Computed values

Within HSE06, AlAmO₄Sr in I4mm, no. 107 is found to have a calculated direct band gap of 3.23 eV.

Within r²SCAN+rVV10, Cl₄Ge₃S in Cc, no. 9 is found to have a calculated direct band gap of 3.07 eV.

BCCl₂NSr₃ in Pnma, no. 62 was studied in r2SCAN, where its calculated direct band gap equals 2.19 eV.

Within HSE06, Cs3Y2I9 in P63/mmc is found to have a calculated direct band gap of 3.44 eV, a calculated electronic band gap E_g with SOC included of 3.23 eV and a calculated direct gap E_g,dir with spin-orbit coupling included of 3.23 eV.

Cl₆LiNaZn₂ in C2/c, no. 15 was studied in HSE06, where its calculated direct band gap equals 5.60 eV and its calculated electronic band gap E_g with SOC included equals 5.60 eV.

Within HSE06, Fr₃H₅Pt in P4/mbm, no. 127 is found to have a calculated direct band gap of 3.23 eV, a calculated electronic band gap E_g with SOC included of 2.56 eV and a calculated direct gap E_g,dir with spin-orbit coupling included of 3.12 eV.

MnNa₂PuSe₄ in P2/m, no. 10 was studied in HSE06, where its calculated direct band gap equals 0.39 eV.

Within HSE06, Rb3DyHo2O6 in C2/m (remark: 4f levels left out) is found to have a calculated direct band gap of 5.19 eV.

Within HSE06, Na₂HPO₄ (dibasic sodium phosphate) in P2₁/c, no. 14 is found to have a calculated direct band gap of 6.82 eV and a calculated electronic band gap E_g with SOC included of 6.76 eV.

CrMn₂Si₆ in C222, no. 21 was studied in HSE06, where its calculated direct band gap equals 0.33 eV.

CaHf(PO4)2 in C2/m was studied in HSE06, where its calculated direct band gap equals 6.22 eV, its calculated electronic band gap E_g with SOC included equals 6.21 eV and its calculated direct gap E_g,dir with spin-orbit coupling included equals 6.21 eV.

KNaO₆Ta₂ in P4/mmm, no. 123 was studied in HSE06, where its calculated direct band gap equals 3.69 eV, its calculated electronic band gap E_g with SOC included equals 3.53 eV and its calculated direct gap E_g,dir with spin-orbit coupling included equals 3.56 eV.

Within HSE06, brownmillerite In₂O₅Sr₂ is found to have a calculated direct band gap of 2.30 eV and a calculated electronic band gap E_g with SOC included of 2.30 eV.

K3Zn2Cl2F5 in I4/mmm was studied in r2SCAN, where its calculated direct band gap equals 5.03 eV.

AsNaSr in Pnma, no. 62 was studied in HSE06, where its calculated direct band gap equals 1.70 eV and its calculated electronic band gap E_g with SOC included equals 1.64 eV.

C₆H₆OS₄ in Cc, no. 9 was studied in HSE06, where its calculated direct band gap equals 3.85 eV and its calculated electronic band gap E_g with SOC included equals 3.67 eV.

Within GW (G₀W₀@r²SCAN), sodalite-type Al₆O₁₂SSr₄ is found to have a calculated direct band gap of 5.72 eV, a quasiparticle renormalization factor Z at the VBM of 0.79, a quasi-particle pole strength at the conduction band bottom of 0.86, a calculated electronic band gap E_g with SOC included of 5.71 eV and a calculated direct gap E_g,dir with spin-orbit coupling included of 5.71 eV.

Within HSE06, BrIS₂Zr in P1̄, no. 2 is found to have a calculated direct band gap of 2.27 eV, a calculated electronic band gap E_g with SOC included of 2.16 eV and a calculated direct gap E_g,dir with spin-orbit coupling included of 2.24 eV.

Within r²SCAN+rVV10, C22H13F in P21 is found to have a calculated direct band gap of 2.75 eV.

Within r2SCAN, Bi₂Fr₂O₅ in P1, no. 1 is found to have a calculated direct band gap of 2.42 eV, a calculated electronic band gap E_g with SOC included of 2.25 eV and a calculated direct gap E_g,dir with spin-orbit coupling included of 2.36 eV.

Within HSE06, CrO₆RuTl in P312, no. 149 is found to have a calculated direct band gap of 1.97 eV.

F₆InNb in R3̄, no. 148 was studied in HSE06, where its calculated direct band gap equals 3.81 eV and its calculated electronic band gap E_g with SOC included equals 3.77 eV.

O₅SSn in C2/c, no. 15 was studied in GW (G₀W₀@r²SCAN), where its calculated direct band gap equals 6.07 eV, its quasiparticle renormalization factor Z at the VBM equals 0.77, its quasi-particle pole strength at the conduction band bottom equals 0.84, its calculated electronic band gap E_g with SOC included equals 6.05 eV and its calculated direct gap E_g,dir with spin-orbit coupling included equals 6.08 eV.

As measured, CsBaAsS4 (Pnma) has a smallest direct gap of 2.97 eV (orthorhombic, TlEuPS4 type, powder, 300 K, UV-vis diffuse reflectance) and a band gap of 2.91 eV (orthorhombic, TlEuPS4 type, powder, 300 K, UV-vis diffuse reflectance). Within HSE06, CsBaAsS4 in Pnma is found to have a calculated direct band gap of 2.75 eV and a calculated electronic band gap E_g with SOC included of 2.76 eV.

AlH₆MgNa in P4₂nm, no. 102 was studied in HSE06, where its calculated direct band gap equals 4.04 eV and its calculated electronic band gap E_g with SOC included equals 3.88 eV.

Within HSE06, Cl₂KNa in R3̄m, no. 166 is found to have a calculated direct band gap of 6.54 eV and a calculated electronic band gap E_g with SOC included of 6.50 eV.

Cs₂GdI₆Na in Fm3̄m, no. 225 was studied in HSE06, where its calculated direct band gap equals 3.95 eV and its calculated electronic band gap E_g with SOC included equals 3.60 eV.

Ag₂AuCl₈Np in P1̄, no. 2 was studied in HSE06, where its calculated direct band gap equals 1.66 eV.

FrAuPaTe3 in Cmcm was studied in HSE06, where its calculated direct band gap equals 1.65 eV.

F₇K₃Ni₂ in I4/mmm, no. 139 was studied in HSE06, where its calculated direct band gap equals 6.32 eV.

BaCu₂Sb₂Sr in P3̄m1, no. 164 was studied in HSE06, where its calculated direct band gap equals 0.73 eV and its calculated electronic band gap E_g with SOC included equals 0.00 eV.

CoLa₃O₆S₃W in P6₃/m, no. 176 was studied in HSE06, where its calculated direct band gap equals 2.03 eV, its calculated electronic band gap E_g with SOC included equals 1.97 eV and its calculated direct gap E_g,dir with spin-orbit coupling included equals 1.99 eV.